DFT results

CsAu (Fm-3m) by LDA => volume 41.2 Å³ per atom [expt.: CsAu (Pm-3m): volume 38.71 Å³/atom (diffraction)]
CaTaNbO6 (Cm) by PBEsol => volume 13.6 Å³ per atom
BaZrN2 (I-42d) by PBEsol => volume 18.9 Å³ per atom
TiRh3 (P63/mmc) by r2SCAN+SOC => volume 14.0 Å³ per atom [expt.: TiRh3 (Pm-3m): volume 13.96 Å³/atom (diffraction)]
PdCu2 (Fd-3m) by HSE06 => volume 13.0 Å³ per atom
NbP2 (C2/m), +3.6% uniaxial strain along [010] by HSE06 => volume 16.1 Å³ per atom
Ca3PF3 (P21/m) by PBEsol => volume 20.2 Å³ per atom
ordered Cs0.5Rb0.5CaAs (P4mm) by PBEsol => volume 34.9 Å³ per atom